DFT results

Formula & Space group & Case & Theory & Remark & Result & measured \\
\hline
SSeSn₂ & R3̄m & R3̄m site ordering, fraction of unlike pairs = 38% & PBEsol & - & volume 25.0 Å³/atom & - \\
O₅Ta₂ & Pmmn & ε_biax = +0.75% in the (001) plane & PBEsol & - & hole mass (harmonic mean over directions) 2.191 m_e; energy relative to the unstrained cell 2.468 meV/atom; mean in-plane stress, positive in tension 4.207 GPa & - \\
Al₂AsP & P4̄m2 & under uniaxial strain of -1.5% in the [110] direction, other dimensions fixed & HSE06 & - & calculated band gap 1.99 eV & - \\
C₂Cr₂MoTi & P4mm & - & PBE & - & density of states within about 0.2 eV of the Fermi level 0.630 states/eV per atom & - \\
BiHgO₂ & P2₁/m & - & PBE+D3 & doubtful: it includes the strain energy of another functional's geometry & energy relative to the P63/mmc structure -126.5 meV/atom & - \\
As₂S₂Se & - & 2D form, under an in-plane biaxial strain of +1% & HSE06 & - & calculated band gap 2.96 eV & - \\
LiNbS₂ & P6̄m2 & ε_biax = -1.5% in the (0001) plane & SevenNet-0 (machine-learned potential) & - & volume 15.7 Å³/atom & unstrained LiNbS2 (P63/mmc): volume = 15.49 Å³/atom (diffraction) \\
Sc2InAlO6 & R3 & +2% biaxial strain in the (0001) plane, other dimensions held & PBEsol & - & mean in-plane stress, positive in tension 9.213 GPa & - \\
PdNiGeSi & Pm & at 6 GPa & WC & - & volume 13.6 Å³/atom & - \\
Mg₃O₉SnZr₂ & Cmmm & P = 12 GPa & PBEsol & - & mean electron effective mass 0.35 m_e & - \\
ZrCu & Pm-3m & -0.75% biaxial strain in the (001) plane & LDA & - & volume 16.3 Å³/atom & - \\
Cd2Bi2Te5 & P-3m1 & +1.5% uniaxial strain along [1-100] & LDA & doubtful & density of states within about 0.2 eV of the Fermi level 0.096 states/eV per atom & - \\
KOTeTi & Pmm2 & keeping the KTiOSe lattice & LAK & - & net magnetic moment 0.25 μB/atom & - \\
Co₄Ni₃ & I4/mmm & - & vdW-DF-C09 & - & net magnetic moment 1.18 μB/atom & - \\
InNa₂O₄Sc & P3̄m1 & - & GW (G0W0 from PBE) & - & calculated band gap 2.41 eV & - \\
Bi₂PdPtSc₂ & R3m & keeping the Y₂PtPdBi₂ lattice & PBEsol & - & mean distance to the nearest neighbour 2.856 Å; mean distance from the Sc site to its 4 nearest neighbours 2.874 Å & - \\
SnCl2 & - & sheet, on the lattice of PbCl2 & HSE03 & - & ionization energy 7.06 eV & - \\
AlB₄Cr₃ & Pmmm & uniaxially strained by +1.5% along [010] & SevenNet-l3i5 (machine-learned potential) & - & energy relative to the unstrained cell 1.853 meV/atom; uniaxial stress, positive in tension 4.553 GPa & - \\
Nb₂O₅ & Pbam & - & PBE0@PBE & - & calculated smallest direct gap 5.189 eV & Nb2O5 (orthorhombic T-phase, Pbam): band gap = 3.42 eV (powder, UV-vis spectroscopy) \\
BiO₄V & P4̄m2 & P = 20 GPa & r2SCAN & - & density of states at the Fermi level 0.815 states/eV per atom & - \\
BiSbSeTe₂ & - & 2D form, uniaxial strain εyy = +4.5%, y in-plane and ⊥ shortest lattice vector & PBEsol & - & mean electron effective mass 0.09 m_e & - \\
STeZn₂ & P4̄m2 & - & PBEsol & - & density 5.177 g/cm³; mean distance to the nearest neighbour 2.426 Å; lattice constant a 4.048 Å; lattice constant c 5.684 Å; mean distance from the Zn site to its 4 nearest neighbours 2.477 Å & - \\
Ge₇Si & Pmm2 & ε_biax = -1% in the (100) plane & Tersoff (force field) & - & energy relative to the unstrained cell 2.589 meV/atom; mean in-plane stress, positive in tension -1.892 GPa & - \\
GaInSe₂ & - & 2D form & PBEsol & - & calculated band gap 1.64 eV & - \\
BInSb₂ & Pmma & - & LDA (VWN) & - & density of states within about 0.2 eV of the Fermi level 0.320 states/eV per atom & - \\
rock-salt HfN & Fm3̄m & - & rev-vdW-DF2 & without LO-TO splitting & highest zone-center phonon frequency 502 cm-1 & - \\
O₅TiW & Amm2 & - & MACE-MPA-0 (machine-learned potential) & without LO-TO splitting & highest zone-center phonon frequency 800 cm-1 & - \\
NaNbS₂ & P6₃/mmc & ε_biax = -3% in the (101̄0) plane & PBE & doubtful & mean electron effective mass 0.63 m_e & - \\
GeSi₃ & P3m1 & P = 2 GPa & PBEsol & - & change in volume -2.144 % & - \\
ClPW & P6̄m2 & P = 1 GPa & LDA & - & volume 16.2 Å³/atom & - \\
Hf2VMoN4 & P4mm & - & PET-OMat-S (machine-learned potential) & not the ground state & formation energy -1.20 eV/atom & - \\
6H-CSi & P6₃mc & initialized in form 1 of P63mc & r2SCAN+D4 & doubtful: it includes the strain energy of another functional's geometry & energy relative to the P3m1 structure 0.01 meV/atom & - \\